| compound | symmetry | method | atomic volume [Å³/atom] | measured |
|---|---|---|---|---|
| ScAlO3 | R-3c | SevenNet-l3i5 (machine-learned potential) | 9.7 | ScAlO3 (Pnma): volume = 9.30 Å³/atom (diffraction) |